Relaxed structures from a DFT study of interstitial Mn in PbZrO3 (Pbam)

They can include metastable forms and reference structures, such as a clean host or a free molecule. Learned potentials proposed many of the starting structures, and made any amorphous part.

A periodic cell (MnO48Pb16Zr16, charge -2, net moment 3 μB), relaxed in DD-RSH-CAM:
81
Lattice="-5.9157 0 8.2202 5.9157 0 8.2202 0 11.8259 0" pbc="T T T"
O 0.036 0.029 1.797
O 0.21 2.883 1.912
Zr -1.403 7.349 2.004
O -0.236 9.052 1.997
Zr -1.569 1.462 2.215
O 0.048 5.952 2.171
Mn 2.926 0.074 4.097
O -2.383 1.425 4.099
Pb 0.88 1.882 4.096
O 1.584 4.137 4.101
Pb -1.865 4.497 4.092
Pb 1.933 7.396 4.099
O -1.657 7.77 4.099
Pb -1.35 10.085 4.112
O 1.375 10.384 4.098
O -2.907 5.906 5.744
O 2.997 5.899 5.717
Zr -1.56 1.469 5.98
O 0.052 5.955 6.033
Zr -4.366 10.417 6.137
Zr 4.454 1.455 6.189
Zr 1.46 4.527 6.194
Zr -1.396 7.354 6.196
O -0.236 9.048 6.192
Zr 1.566 10.339 6.157
O 3.006 11.808 6.245
O 0.205 2.891 6.295
O -2.74 3.107 6.298
O 3.196 3.125 6.295
O -3.108 8.688 6.326
O 2.767 8.677 6.267
O 0.037 0.028 6.399
O -2.766 11.665 6.372
Pb 1.1 1.525 8.039
Pb -1.208 10.51 7.971
O -1.283 1.624 8.153
Pb -1.742 4.071 8.174
Pb 4.181 4.068 8.243
O -4.152 4.595 8.201
O 1.77 4.582 8.216
O -1.696 7.225 8.213
O 4.247 7.24 8.2
Pb -4.135 7.75 8.162
O -4.558 10.132 8.182
O 1.359 10.127 8.232
O 4.636 1.639 8.263
Pb 1.768 7.764 8.262
Pb -4.813 1.515 8.403
Pb 4.696 10.46 8.479
O 3.141 11.667 10.046
O 0.094 0.023 10.119
O -2.73 3.116 10.107
O 3.181 3.108 10.122
O -3.146 8.68 10.149
O 2.826 8.709 10.072
Zr -1.467 1.465 10.231
O 0.204 2.873 10.201
Zr -4.451 4.53 10.228
Zr 1.431 4.482 10.239
Zr -1.374 7.331 10.222
O -2.905 11.801 10.168
O -0.062 8.873 10.287
Zr -4.349 10.334 10.261
Zr 1.544 10.409 10.291
O 0.009 5.881 10.396
O -2.927 5.9 10.698
O 3.008 5.907 10.664
O -1.414 1.485 12.319
Pb 1.22 1.747 12.322
O 1.707 4.08 12.316
Pb -1.877 4.346 12.342
Pb 1.881 7.513 12.348
O -1.626 7.718 12.314
Pb -0.982 9.932 12.314
O 2.012 10.166 12.322
O 0.018 5.896 14.227
O -0.073 8.896 14.32
O 0.196 2.886 14.422
Zr 1.43 4.481 14.397
Zr -1.376 7.341 14.413
O 0.103 0.033 14.488

A periodic cell (MnO48Pb16Zr16, net moment 1 μB), relaxed in DD-RSH-CAM with forces of up to 0.13 eV/Å left:
81
Lattice="-5.9157 0 8.2202 5.9157 0 8.2202 0 11.8259 0" pbc="T T T"
O 0.16 2.896 1.819
O -0.187 9.016 1.88
Zr 1.408 4.516 2.01
Zr -1.393 7.406 2.082
O 0.019 5.954 2.172
O -0.051 11.821 2.349
O -1.869 1.503 4.11
Pb 0.949 1.856 4.105
O 1.67 4.162 4.107
Pb -1.909 4.439 4.096
Pb 1.906 7.413 4.125
O -1.662 7.693 4.109
O 1.532 10.259 4.107
Pb -1.149 10.593 4.111
O -2.937 5.902 5.787
O 2.974 5.928 5.782
O -0.05 11.822 5.868
O 0.032 5.962 6.044
Zr -1.39 7.402 6.136
O 2.991 11.797 6.102
Zr -1.583 1.447 6.158
Zr 4.401 1.482 6.183
Zr 1.413 4.511 6.206
Zr 1.519 10.345 6.171
Zr -4.358 10.381 6.197
O -2.918 11.761 6.207
O 2.754 8.718 6.348
O -0.189 9.018 6.334
O 0.158 2.897 6.396
O -2.792 3.089 6.423
O 3.145 3.111 6.38
O -3.152 8.725 6.375
O -1.189 1.222 8.201
O 4.725 1.221 8.239
Pb -4.799 1.588 8.214
Pb 1.117 1.587 8.22
Pb -1.802 4.3 8.199
Pb 4.116 4.296 8.238
O -4.134 4.742 8.215
O 1.781 4.74 8.224
O -1.758 7.167 8.212
O 4.158 7.17 8.224
Pb -4.085 7.533 8.207
Pb 1.831 7.531 8.229
Pb -1.169 10.309 8.205
Pb 4.747 10.306 8.235
O -4.759 10.52 8.212
O 1.158 10.522 8.222
O 0.167 2.874 10.015
O 3.132 3.096 10.023
O -2.763 3.119 10.066
O -3.154 8.724 10.079
O 2.768 8.729 10.056
Zr -1.403 7.336 10.242
O -0.2 9.005 10.192
Zr 1.556 10.379 10.239
O 2.993 11.765 10.232
Zr 4.333 1.444 10.28
Zr -1.514 1.48 10.256
Zr 1.406 4.46 10.281
Zr -4.395 10.343 10.264
O -2.924 11.798 10.332
O 0.009 5.917 10.378
O 0.095 0.075 10.5
O -2.945 5.93 10.656
O 2.974 5.905 10.651
Mn -2.946 0.046 12.327
Pb 1.154 1.333 12.326
O -1.447 1.61 12.33
O 1.652 4.118 12.328
Pb -1.908 4.398 12.312
Pb 1.913 7.363 12.338
O -1.619 7.688 12.33
Pb -0.932 9.977 12.333
O 1.392 10.151 12.328
O 0.097 0.076 14.158
O 0.02 5.923 14.28
Zr 1.409 4.457 14.375
Zr -1.398 7.331 14.416
O -0.203 9.007 14.462
O 0.162 2.877 14.648

A periodic cell (MnO48Pb16Zr16, net moment 3 μB), relaxed in DD-RSH-CAM:
81
Lattice="-5.9157 0 8.2202 5.9157 0 8.2202 0 11.8259 0" pbc="T T T"
O 0.17 2.895 1.835
O -0.191 9.014 1.874
Zr 1.415 4.525 2.003
Zr -1.393 7.41 2.075
O 0.025 5.96 2.171
O -0.04 11.823 2.349
O -1.832 1.487 4.109
Pb 0.918 1.929 4.105
O 1.673 4.17 4.108
Pb -1.905 4.465 4.098
Pb 1.889 7.419 4.125
O -1.656 7.69 4.109
O 1.5 10.22 4.106
Pb -1.124 10.591 4.11
O -2.934 5.898 5.784
O 2.978 5.925 5.782
O -0.038 11.823 5.868
O 0.037 5.967 6.045
Zr -1.39 7.407 6.143
Zr -1.582 1.447 6.156
Zr 4.408 1.488 6.202
Zr 1.419 4.52 6.213
Zr 1.509 10.339 6.192
Zr -4.36 10.385 6.196
O -2.913 11.757 6.216
O 2.997 11.786 6.169
O -0.192 9.014 6.342
O 0.168 2.895 6.382
O -2.797 3.081 6.427
O 3.148 3.112 6.393
O -3.154 8.722 6.375
O 2.75 8.713 6.36
O -1.176 1.207 8.191
O 4.739 1.206 8.249
Pb -4.78 1.577 8.219
Pb 1.137 1.577 8.215
Pb -1.794 4.304 8.191
Pb 4.123 4.301 8.246
O -4.128 4.755 8.213
O 1.788 4.755 8.225
O -1.764 7.151 8.211
O 4.153 7.156 8.225
Pb -4.093 7.527 8.201
Pb 1.823 7.527 8.236
Pb -1.195 10.331 8.211
Pb 4.723 10.328 8.228
O -4.774 10.526 8.2
O 1.143 10.527 8.234
O 0.167 2.878 10.009
O 3.126 3.087 10.017
O -2.761 3.12 10.053
O -3.158 8.719 10.067
O 2.765 8.726 10.058
Zr -1.507 1.487 10.236
Zr -1.408 7.327 10.236
O -0.208 9.003 10.215
Zr -4.403 10.338 10.244
Zr 1.554 10.383 10.241
O 2.998 11.76 10.223
Zr 4.333 1.444 10.281
Zr 1.406 4.455 10.279
O -2.917 11.786 10.265
O 0.006 5.912 10.38
O 0.095 0.082 10.5
O -2.942 5.927 10.655
O 2.979 5.901 10.653
Mn -2.955 0.055 12.327
Pb 1.134 1.348 12.327
O -1.423 1.626 12.33
O 1.647 4.117 12.328
Pb -1.891 4.399 12.313
Pb 1.914 7.371 12.336
O -1.63 7.694 12.329
Pb -0.925 9.931 12.331
O 1.372 10.144 12.328
O 0.096 0.082 14.159
O 0.016 5.917 14.277
Zr 1.409 4.452 14.377
Zr -1.404 7.322 14.422
O -0.21 9.005 14.44
O 0.163 2.881 14.651

A periodic cell (MnO48Pb16Zr16, charge +2, net moment 5 μB), relaxed in DD-RSH-CAM:
81
Lattice="-5.9157 0 8.2202 5.9157 0 8.2202 0 11.8259 0" pbc="T T T"
O 0.052 0.086 2.004
O 0.063 2.998 2.009
Zr 1.395 4.577 2.047
Zr -1.412 7.369 2.029
O -0.253 9.075 2.027
O 0.011 5.992 2.106
Pb -1.734 4.191 3.919
O -1.455 1.689 4.118
O 1.653 4.351 4.104
O -1.63 7.713 4.097
Pb -1.131 10.067 4.121
O 1.238 10.161 4.096
Pb 1.88 7.4 4.162
Pb 1.35 1.564 4.825
O 3.01 5.905 5.899
O 2.864 0.049 6.041
O 3.074 2.998 6.019
O -2.933 5.937 5.978
O 0.068 0.101 6.101
Zr -1.551 1.4 6.132
Zr 4.377 1.381 6.143
O 0.078 6.006 6.128
Zr -1.417 7.323 6.137
Zr -4.388 10.293 6.111
Zr 1.514 10.308 6.146
O 0.191 2.868 6.196
Zr 1.422 4.558 6.188
O 2.741 8.706 6.178
O -3.132 8.758 6.24
O -0.24 9.063 6.173
O -3.079 0.076 6.264
O -2.865 2.99 6.372
Pb -4.56 1.493 7.51
O -1.255 1.65 8.222
O 4.43 1.689 8.185
Pb -1.874 4.082 8.234
O 1.77 4.377 8.214
O -4.197 4.547 8.209
O -1.657 7.508 8.212
O 4.219 7.498 8.207
Pb -4.044 7.619 8.197
Pb 1.826 7.676 8.229
O -4.667 10.141 8.213
O 1.284 10.122 8.202
Pb 4.841 10.196 8.169
Pb 4.22 4.016 8.29
Pb -1.148 10.063 8.272
Pb 1.117 1.615 8.38
O 0.042 0.018 10.103
O 2.934 0.01 10.247
O 0.246 2.821 10.243
O -2.861 2.969 10.192
O 3.195 3.139 10.249
Zr 1.458 4.534 10.239
O -3.135 8.745 10.197
O 2.707 8.702 10.235
O -0.248 9.038 10.248
O -3.005 0.028 10.283
Zr -1.456 1.362 10.29
Zr 4.375 1.38 10.276
Mn -4.416 1.557 10.264
O 0.098 5.987 10.336
Zr -1.404 7.289 10.267
Zr -4.395 10.295 10.28
Zr 1.545 10.399 10.278
O -2.916 5.922 10.451
O 2.984 5.938 10.537
Pb 1.183 1.819 12.226
Pb 1.881 7.413 12.183
O -1.218 1.578 12.307
O 1.694 4.163 12.315
O -1.623 7.673 12.32
Pb -1.162 10.009 12.267
O 1.234 10.223 12.31
Pb -1.919 4.299 12.414
O 0.018 5.932 14.291
O 0.211 2.829 14.363
Zr 1.463 4.575 14.367
Zr -1.394 7.321 14.392
O -0.236 9.047 14.391
O 0.028 0.037 14.558

A periodic cell (MnO48Pb16Zr16, charge -5), relaxed in DD-RSH-CAM with forces of up to 0.15 eV/Å left:
81
Lattice="-5.9157 0 8.2202 5.9157 0 8.2202 0 11.8259 0" pbc="T T T"
O -0.088 0.008 1.767
O 0.257 2.816 1.964
O -0.213 9.013 1.982
Zr 1.422 4.534 2.058
O -0.055 5.886 2.093
O -0.904 1.524 4.111
Pb 1.338 1.827 4.143
O 1.51 4.135 4.108
Pb -1.973 4.492 4.136
Pb 1.889 7.628 4.119
O -1.606 7.687 4.108
Pb -1.313 9.979 4.113
O 1.321 10.31 4.108
O 2.908 5.992 5.735
O -2.968 5.935 5.819
O -3.071 0.066 6.016
Zr -1.597 1.45 6.064
Zr 4.382 1.486 6.138
O -0.066 5.876 6.117
O 0.274 2.807 6.239
O -2.714 3.179 6.248
Zr 1.427 4.539 6.165
Zr -1.443 7.353 6.234
O -0.213 9.007 6.224
Zr 1.491 10.472 6.189
O 3.142 3.172 6.282
O -0.085 0.012 6.436
O 2.749 0.199 6.364
O -3.14 8.717 6.37
O 2.778 8.87 6.374
Pb 1.069 1.527 8.022
O -4.707 10.246 8.139
O -1.383 1.672 8.152
Pb -1.767 4.118 8.238
Pb 4.151 4.109 8.207
O -4.134 4.519 8.248
O 1.775 4.522 8.189
O 4.187 7.269 8.186
Pb -4.149 7.844 8.165
Pb 4.824 10.303 8.187
O 4.528 1.665 8.282
O -1.73 7.264 8.252
Pb 1.774 7.842 8.273
O 1.211 10.248 8.295
Pb -1.093 10.291 8.307
Pb -4.842 1.52 8.436
O -3.162 0.198 10.064
O 0.134 2.86 10.129
O -0.048 5.795 10.067
O 2.781 8.732 10.059
O -3.126 8.883 10.056
O -2.772 3.172 10.152
O 3.192 3.173 10.17
Zr 1.387 4.424 10.224
Zr 4.47 7.346 10.211
O -0.155 8.877 10.203
O -0.197 11.749 10.18
Zr -1.534 1.492 10.304
Zr -1.381 7.279 10.315
Zr -4.418 10.47 10.255
O 2.848 0.064 10.416
Zr 4.32 1.464 10.38
O 2.943 5.941 10.609
Zr 1.406 10.393 10.555
O -3.006 5.991 10.7
Mn -0.312 0.014 12.324
Pb 1.798 1.424 12.321
O -1.581 1.623 12.329
O 1.54 4.335 12.33
Pb -1.671 4.622 12.329
O -0.869 6.783 12.329
Pb 1.8 7.347 12.342
Pb -1.655 9.776 12.33
O 2.235 9.795 12.33
Zr 1.396 10.395 14.101
Zr -1.378 7.284 14.348
Zr 1.379 4.417 14.44
O -0.147 8.869 14.433
O 0.128 2.864 14.528
O -0.195 11.751 14.467
O -0.039 5.802 14.593

A periodic cell (MnO48Pb16Zr16, charge -5, net moment 4 μB), relaxed in DD-RSH-CAM with forces of up to 0.10 eV/Å left:
81
Lattice="-5.9157 0 8.2202 5.9157 0 8.2202 0 11.8259 0" pbc="T T T"
O -0.06 0.028 1.683
O 0.268 2.793 1.925
O -0.058 5.848 2.006
Zr -1.448 7.316 2.036
Zr 1.439 4.5 2.074
O -0.089 8.98 2.209
Zr 1.494 10.437 2.174
O -0.865 1.542 4.11
Pb 1.4 1.689 4.083
O 1.476 4.175 4.11
Pb -2.01 4.502 4.09
Pb 1.605 7.269 4.125
O -1.586 7.571 4.108
Pb -1.286 9.992 4.13
O 0.776 10.933 4.114
O 2.939 5.993 5.752
O -3.021 6.01 5.989
O -0.077 8.964 5.99
Zr 1.477 10.434 6.045
O -3.004 0.035 6.063
Zr -1.56 1.501 6.065
Zr 1.438 4.49 6.146
Zr 4.428 1.569 6.176
O -2.649 3.256 6.235
O -0.078 5.827 6.223
Zr -1.445 7.315 6.175
Zr -4.398 10.366 6.217
O 0.259 2.792 6.299
O 3.087 3.102 6.253
O -2.999 8.856 6.333
O 2.707 0.232 6.351
O -0.088 0.029 6.544
O 2.963 8.958 6.47
Pb 1.303 1.463 7.87
O -1.503 1.626 8.189
Pb -1.749 4.237 8.154
Pb 4.187 4.159 8.242
O 1.792 4.497 8.189
O -1.681 7.275 8.226
O 4.244 7.28 8.213
Pb -4.069 7.782 8.167
O -4.583 10.246 8.248
O 1.236 10.211 8.193
O 4.432 1.619 8.254
O -4.091 4.526 8.256
Pb 1.829 7.781 8.268
Pb -1.126 10.471 8.273
Pb 4.645 10.541 8.317
Pb -4.687 1.442 8.551
O -2.929 8.956 10.008
O 3.115 11.64 9.956
O -3.216 0.259 10.139
O -0.097 5.753 10.075
O 0.127 8.71 10.135
O 2.888 8.828 10.084
O -0.228 11.615 10.148
Zr -1.505 1.596 10.246
O 0.145 2.848 10.238
O -2.775 3.16 10.222
O 3.241 3.212 10.214
Zr 1.381 4.46 10.2
Zr -1.351 7.39 10.284
Zr 1.557 10.387 10.264
Zr 4.304 1.464 10.398
O 2.911 5.978 10.466
O -2.981 6.005 10.709
O -1.567 1.371 12.328
Pb 1.814 1.452 12.335
O 1.57 4.436 12.333
Pb -1.593 4.714 12.308
O -0.776 6.829 12.327
Pb -2.308 9.49 12.344
O 1.359 10.12 12.322
Mn -0.384 11.47 12.317
Pb 1.482 7.507 12.388
Zr -1.351 7.383 14.392
Zr 1.375 4.447 14.451
O 0.183 8.663 14.462
O -0.221 11.634 14.486
O 0.02 2.958 14.58
O -0.056 5.792 14.591

A periodic cell (MnO48Pb16Zr16, charge -4, net moment 1 μB), relaxed in DD-RSH-CAM:
81
Lattice="-5.9157 0 8.2202 5.9157 0 8.2202 0 11.8259 0" pbc="T T T"
O 0.031 3.004 2.004
O -0.163 8.928 1.963
Zr 1.408 4.569 2.149
O -0.037 5.977 2.108
Zr -1.464 7.394 2.151
O 0.015 0.011 2.482
Pb 1.767 7.715 3.809
Pb -1.808 4.108 4.08
O 1.467 10.065 4.114
Pb 1.105 1.56 4.232
O -1.216 1.843 4.158
O 1.472 4.385 4.174
O -1.773 7.562 4.155
Pb -1.136 10.356 4.175
O -2.631 11.642 5.474
O 0.085 0.012 5.77
O 3.045 2.999 6.009
O -2.765 3.19 5.972
O -3.081 6.067 6.113
Zr 1.584 10.409 6.144
O 3.014 11.823 6.071
Zr 4.411 1.474 6.181
Zr 1.358 4.497 6.189
O -0.033 5.93 6.225
Zr -1.416 7.341 6.218
O -0.2 9.031 6.227
Zr -4.247 10.638 6.188
Zr -1.56 1.384 6.271
O -3.186 8.831 6.27
O 2.775 8.757 6.338
O 0.14 2.808 6.4
O 2.95 5.855 6.381
O -0.731 0.868 8.237
Pb -3.72 1.037 8.229
O 4.549 1.556 8.238
Pb 1.32 1.717 8.233
Mn -5.69 2.825 8.239
Pb -2.009 3.913 8.232
O 1.708 4.256 8.237
O -4.368 4.367 8.237
Pb 3.956 4.824 8.239
O 4.242 7.429 8.236
O -1.7 7.546 8.237
Pb 1.813 7.702 8.238
Pb -4.154 7.76 8.246
Pb 4.855 9.978 8.24
O -4.709 10.159 8.236
Pb -1.123 10.211 8.239
O 1.301 10.376 8.236
O 0.144 2.801 10.084
O 2.947 5.859 10.092
O 2.781 8.762 10.127
Zr -1.566 1.387 10.201
O -3.179 8.836 10.205
O -0.191 9.024 10.235
Zr 4.408 1.473 10.294
Zr 1.359 4.495 10.284
O -0.034 5.925 10.251
Zr -1.413 7.341 10.257
Zr 1.581 10.403 10.332
Zr -4.245 10.642 10.287
O 3.004 0.004 10.402
O -3.081 6.068 10.355
O 3.046 3.003 10.463
O -2.77 3.186 10.51
O 0.072 0.006 10.706
O -2.652 11.669 11.022
Pb 1.1 1.561 12.224
O -1.209 1.847 12.32
O 1.477 4.385 12.3
O -1.773 7.556 12.318
Pb -1.142 10.373 12.311
Pb -1.81 4.107 12.395
O 1.466 10.067 12.361
Pb 1.759 7.708 12.679
O 0.009 0.007 13.989
Zr 1.406 4.566 14.325
Zr -1.463 7.394 14.324
O -0.031 5.983 14.361
O 0.032 3.006 14.475
O -0.165 8.932 14.503

A periodic cell (MnO48Pb16Zr16, charge -4, net moment 5 μB), relaxed in DD-RSH-CAM:
81
Lattice="-5.9157 0 8.2202 5.9157 0 8.2202 0 11.8259 0" pbc="T T T"
O 0.031 3.025 2.045
O -0.167 8.942 1.977
O -0.03 5.99 2.108
Zr -1.458 7.402 2.147
Zr 1.415 4.589 2.159
O -0.002 0.013 2.478
Pb 1.77 7.721 3.823
O -1.233 1.837 4.142
Pb -1.805 4.111 4.076
O 1.452 10.055 4.113
Pb 1.095 1.574 4.185
O 1.515 4.432 4.179
O -1.774 7.549 4.153
Pb -1.158 10.369 4.169
O -2.665 11.666 5.441
O 0.063 0.003 5.756
O 3.042 3.01 6.011
O -2.757 3.187 5.969
O -3.072 6.073 6.132
Zr 1.561 10.397 6.145
O 2.987 11.824 6.059
Zr -1.543 1.383 6.249
Zr 4.366 1.459 6.17
Zr 1.357 4.496 6.193
O -0.028 5.934 6.233
Zr -1.413 7.345 6.217
O -0.198 9.029 6.224
Zr -4.259 10.629 6.183
O -3.181 8.838 6.257
O 2.769 8.754 6.326
O 0.152 2.806 6.354
O 2.958 5.859 6.428
Pb -3.623 0.944 8.228
O -0.707 0.908 8.237
O 4.499 1.525 8.239
Pb 1.336 1.722 8.235
Mn -5.587 2.682 8.241
Pb -2.028 3.912 8.235
O 1.701 4.228 8.238
O -4.322 4.403 8.237
Pb 3.969 4.781 8.237
O 4.258 7.461 8.236
O -1.705 7.562 8.236
Pb -4.14 7.744 8.243
Pb 1.836 7.664 8.236
Pb 4.851 9.983 8.238
O -4.722 10.137 8.237
Pb -1.134 10.222 8.239
O 1.296 10.391 8.236
O 2.956 5.861 10.048
O 0.154 2.802 10.126
O 2.772 8.758 10.142
Zr -1.545 1.386 10.224
O -0.029 5.932 10.242
O -3.176 8.84 10.217
O -0.194 9.027 10.238
Zr 4.362 1.456 10.306
Zr 1.358 4.496 10.281
O -3.071 6.074 10.338
Zr -1.411 7.346 10.257
Zr 1.558 10.392 10.33
Zr -4.258 10.63 10.292
O 2.98 0.002 10.415
O 3.043 3.011 10.464
O -2.759 3.185 10.511
O 0.056 -0.001 10.719
O -2.679 11.683 11.044
Pb 1.091 1.577 12.274
O -1.228 1.84 12.335
O 1.514 4.428 12.296
O -1.773 7.545 12.32
Pb -1.163 10.381 12.313
Pb -1.807 4.112 12.398
O 1.449 10.056 12.361
Pb 1.764 7.716 12.662
O -0.006 0.01 13.995
Zr 1.414 4.586 14.317
Zr -1.457 7.402 14.327
O 0.03 3.026 14.437
O -0.026 5.994 14.364
O -0.168 8.945 14.491

A periodic cell (MnO48Pb16Zr16, charge -5, atomic moments summing to 2.1 μB), relaxed in r2SCAN with forces of up to 0.27 eV/Å left:
81
Lattice="-5.9157 0 8.2202 5.9157 0 8.2202 0 11.8259 0" pbc="T T T"
O 0.287 2.754 1.835
O -0.121 8.914 1.755
Zr 1.45 4.456 2.066
O -0.128 5.77 2.148
Zr -1.443 7.356 2.056
O -0.205 11.714 2.066
O 1.166 10.198 4.035
Pb 1.338 1.646 4.118
O -1.047 1.785 4.096
O 1.487 4.03 4.111
Pb -1.848 4.408 4.121
Pb 1.713 7.449 4.093
O -1.507 7.716 4.128
Pb -1.237 10.226 4.142
O 2.823 6.031 5.692
O -3.032 6.032 5.932
O -3.083 0.128 5.953
O -0.194 11.633 6.046
Zr -1.502 1.495 6.146
Zr 4.368 1.546 6.132
Zr 1.654 10.364 6.109
O -2.702 3.19 6.23
Zr -4.486 4.443 6.242
Zr 1.451 4.436 6.171
O -0.118 5.784 6.167
Zr 4.434 7.295 6.199
Zr -1.417 7.389 6.196
O 2.627 0.366 6.323
O 0.315 2.703 6.323
O 3.231 3.283 6.33
O -0.001 8.894 6.367
O -2.978 8.88 6.486
O 2.876 8.824 6.819
Pb -1.12 10.451 8.007
Pb -4.111 7.673 8.13
O -4.689 10.557 8.098
O -1.33 1.296 8.156
Pb 1.36 1.293 8.152
Pb -4.765 1.361 8.218
Pb 4.277 4.395 8.22
O 1.8 4.647 8.215
O 4.22 6.938 8.231
O 1.235 10.71 8.243
O 4.533 1.438 8.257
Pb -1.644 4.57 8.287
O -4.095 4.756 8.257
O -1.771 7.085 8.285
Pb 1.684 7.562 8.386
Pb 4.477 10.26 8.414
O 0.179 8.7 9.946
O 2.999 8.931 9.863
O -3.098 8.852 9.977
O -2.713 3.25 10.075
O -0.208 5.698 10.147
Zr -4.439 10.439 10.146
O -3.199 0.215 10.182
Zr -1.533 1.54 10.247
O 0.173 2.818 10.19
Zr 1.385 4.445 10.231
Zr 4.386 1.499 10.296
O 3.225 3.247 10.251
O 2.822 0.118 10.384
Zr -1.417 7.507 10.406
O -0.205 11.737 10.356
Zr 1.372 10.378 10.51
O 2.801 6.092 10.561
O -3.032 6.034 10.753
Pb -1.552 4.667 12.248
Mn -0.376 0.073 12.299
Pb 1.756 1.489 12.319
O -1.744 1.625 12.309
O 2.042 9.636 12.305
O 1.519 4.417 12.353
O -0.879 6.893 12.362
Pb 1.625 7.267 12.399
Pb -1.896 9.748 12.469
Zr 1.377 10.391 14.133
O -0.165 11.807 14.264
O -0.139 8.852 14.362
O 0.215 2.8 14.569
O -0.161 5.688 14.562
